{"formula": "orthorhombic ordered KCl0.75Br0.25", "sg": "Pmmm, #47", "xc": "MACE-MPA-0 (machine-learned potential)", "bulk modulus [GPa]": 18}
{"formula": "Ga6Se5S", "sg": "Cm", "xc": "PET-OMat-S+D3(BJ) (machine-learned potential)", "bulk modulus [GPa]": 32}
{"formula": "fluorite-type PtAl2", "sg": "Fm-3m", "xc": "PBE", "bulk modulus [GPa]": 130}
{"formula": "rock-salt indium nitride", "sg": "Fm-3m, #225", "xc": "PW91", "bulk modulus [GPa]": 161, "experiment": "bulk modulus = 170 GPa"}
{"formula": "tetragonal SnMgSe2", "sg": "P4/mmm, #123", "xc": "MACE-MPA-0 (machine-learned potential)", "bulk modulus [GPa]": 51}
{"formula": "AlN", "sg": "Fm-3m", "xc": "PBE+rVV10L", "bulk modulus [GPa]": 255, "experiment": "bulk modulus = 221 GPa (rock-salt, high-pressure phase, zero-pressure value, energy-dispersive XRD)"}
{"formula": "rhombohedral Fe2RuBiO6", "sg": "R3, #146", "xc": "SevenNet-l3i5 (machine-learned potential)", "bulk modulus [GPa]": 137}
{"formula": "orthorhombic TaHf3Si8", "sg": "C222, #21", "xc": "PET-OMat-S (machine-learned potential)", "bulk modulus [GPa]": 146}
{"formula": "trigonal Zr4Ta2CN5", "sg": "P3m1, #156", "xc": "PET-OMat-S (machine-learned potential)", "bulk modulus [GPa]": 240}
{"formula": "rhombohedral Zr3CN", "sg": "R3c, #161", "xc": "PET-OMAD-S (machine-learned potential)", "bulk modulus [GPa]": 151}
{"formula": "Cd2Zn2Se3Te", "sg": "Pm", "xc": "Stillinger-Weber (force field)", "bulk modulus [GPa]": 60}
{"formula": "rhombohedral ordered PbS0.5Se0.5", "sg": "R-3m, #166", "case": "in the unit cell of Sn2SSe", "xc": "PBEsol", "bulk modulus [GPa]": 79}
{"formula": "Li2NbBiO6", "sg": "R3", "xc": "SevenNet-0 (machine-learned potential)", "bulk modulus [GPa]": 64}
{"formula": "tetragonal Ba2SbTaO6", "sg": "P4/mmm, #123", "xc": "SevenNet-0 (machine-learned potential)", "bulk modulus [GPa]": 115}
{"formula": "tetragonal Ni2HfCaC2", "sg": "P-4m2, #115", "xc": "LDA", "bulk modulus [GPa]": 146}
{"formula": "trigonal Zn6SSe3Te2", "sg": "P3m1, #156", "xc": "optB88-vdW", "bulk modulus [GPa]": 63}